DFT results

## SnBi2MgO6 [Cm], pressure: 7.5 GPa
HSE06 results
remark: doubtful: the step to a band edge, which was taken from another method's bands, may not hold here
calculated band gap: 4.01 eV

## pre-perovskite TiPbO3, (001) plane strained biaxially by +0.75%
PBEsol results
energy relative to the unstrained cell: 0.218 meV/atom
mean in-plane stress, positive in tension: 0.632 GPa

## VNbLi2F6 [R3]
GW (G0W0 from PBE) results
remark: doubtful
calculated smallest direct gap: 0.844 eV

## rock-salt NaBr [Fm-3m]
MS2 results
hole mass (harmonic mean over directions): 1.076 m_e

## PbFCl [P6_3/mmc]
PBE results
volume: 21.9 Å³ per atom
observed: PbFCl (P4/nmm): volume = 20.32 Å³/atom (diffraction)

## PbHfBa2O6 [P4/mmm], uniaxial [001] strain of -1.2%
HSE06 results
calculated band gap: 1.77 eV

## BaTaAsO2 [P4/mmm]
r²SCAN results
density of states within about 0.2 eV of the Fermi level: 0.169 states/eV per atom

## ZrCu [Cmcm]
PBEsol results
density: 7.586 g/cm³
mean distance to the nearest neighbour: 2.617 Å
lattice constant a: 3.192 Å
lattice constant b: 10.40 Å
lattice constant c: 4.082 Å
shortest distance from Cu to another atom: 2.505 Å
observed: ZrCu (amorphous): density = 7.3 g/cm³

## AlIn4As3Sb2 [Cm]
PET-OMat-S (machine-learned potential) results
bulk modulus: 45 GPa

## MnSr2S4 [I4/mmm], (001) plane strained biaxially by +3.6%
WC results
magnetic moment: 0.49 μB per atom

## PbSnSSe [Amm2], at 6 GPa
PET-OMat-S (machine-learned potential) results
volume: 24.1 Å³ per atom

## CsSrI3 [Pm-3m]
PBE+D3 results
formation energy: -1.96 eV per atom

## Mo2S3Se, freestanding sheet, +2.4% equibiaxial in-plane strain
Stillinger-Weber (force field) results
energy relative to the unstrained cell: 12.67 meV/atom
mean in-plane stress, positive in tension: 2.739 N/m

## MoW3Se8 [Pmm2], (010) plane strained biaxially by +1.5%
GFN1-xTB (tight binding) results
volume: 19.5 Å³ per atom

## Ba4Sb3 [I-43d], using the Ba4Bi3 cell parameters
r²SCAN results
calculated band gap: 0.00 eV

## Ge5SiN8 [Pm]
PET-MAD-S 1.6 (machine-learned potential) results
formation energy: -0.37 eV per atom

## Na3LiCl3I [R3m], -1% biaxial strain in the (0001) plane
LDA results
calculated smallest direct gap: 2.645 eV

## Y2Co2AlAs [P4mm]
PET-OMat-S (machine-learned potential) results
remark: without LO-TO splitting
highest zone-center phonon: 335 cm⁻¹

## W2Mg [Fd-3m]
PW91 results
volume: 18.4 Å³ per atom

## MgNa2GeO4 [C2/m], (001) plane strained biaxially by +3%
PBE0@PBE results
calculated smallest direct gap: 4.987 eV

## Al4PSb2As [Pmm2], pressure: 4 GPa
PBEsol results
volume: 23.9 Å³ per atom

## tetragonal Ni2BaAs2 [I4/mmm]
PBE results
density: 6.600 g/cm³
mean distance to the nearest neighbour: 2.583 Å
lattice constant a: 4.146 Å
lattice constant c: 11.85 Å
mean distance from the Ni site to its 8 nearest neighbours: 2.649 Å
observed: a = 4.112, c = 11.54 Å

## NbTaHfC3 [P-3m1], ordering with P-3m1 symmetry, 0% of pairs unlike
PW91 results
density of states within about 0.4 eV of the Fermi level: 0.282 states/eV per atom

## Sn2SeS3, freestanding sheet, +1.5% equibiaxial in-plane strain
PBE results
electron affinity: 5.36 eV